Computed values

Within DFT-r2SCAN, SrPbTeO6 (P312) (on the lattice of SrSnTeO6) is found to have an elastic stiffness constant C33 of 114.6 GPa, an elastic stiffness constant C44 of 45.88 GPa, a Poisson's ratio (Voigt–Reuss–Hill average) of 0.337, a polycrystalline longitudinal sound velocity of 5.088 km s⁻¹, a transverse wave speed cT in a polycrystalline solid of 2.521 km s⁻¹ and a θD from the mean sound velocity of 344.4 K. Within MACE-MPA-0 (machine-learned potential), Ni3Cd4 (R-3m) is found to have a lowest zone-center optical phonon frequency (negative if imaginary) of 57.39 cm-1. Within DFT-r2SCAN, cubic vanadium gallium fluoride (VGaF3) (Pm-3m, cubic) is found to have a volume of 13.9 Å3/atom. Within DFT (LDA), LuCoPb (P63/mmc) is found to have a D(E) averaged from about 0.2 eV below to about 0.2 eV above EF of 0.665 states/eV per atom. CdZnSSe (R3m) was studied in DFT-HSE06, where its computed minimum direct band gap equals 1.812 eV. Experiment gives Cd0.5Zn0.5S0.5Se0.5 (wurtzite, P63mc) a band gap of 2.43 eV (film, 300 K, optical transmission). Within DFT-r2SCAN, monoclinic Co-Cu-Ni-Al compound Co2Cu3NiAl6 (Pm, monoclinic) is found to have a lattice parameter along the a axis of 6.498 Å, a lattice parameter b of 2.856 Å, a length of lattice vector c of 8.231 Å, a density of 6.051 g cm⁻³, a mean nearest-neighbour (NN) spacing of 2.471 Å and an interaxial angle β in the conventional cell of 108.1 degrees. CaLaAuSSe2 (Cmcm) was studied in DFT-r2SCAN, where its volume equals 25.0 Å3/atom. orthorhombic LaCd2SiN (Cmcm, orthorhombic) was studied in WC (remark: doubtful: it includes the strain energy of another functional's geometry), where its ΔHf equals -0.36 eV atom⁻¹. Within r2SCAN+D3(BJ)-ATM, rhombohedral Ti-Nb-Ru-Al compound TiNb2Ru4Al (R-3m, rhombohedral) is found to have a D(E) averaged from about 0.2 eV below to about 0.2 eV above EF of 0.341 states/eV per atom. Within PET-OMat-S (machine-learned potential), Na2AlGaTe4 (Pc) is found to have an incompressibility of 21 GPa. wolframite-type InVO4 (P2/c) (+2% biaxial strain in the (100) plane) was studied in DFT-HSE06, where its computed VBM–CBM gap equals 2.89 eV. tetragonal Zr-Pd-In compound ZrPd2In (P4/mmm, tetragonal) was studied in DFT-HSE06, where its volume equals 18.4 Å3/atom.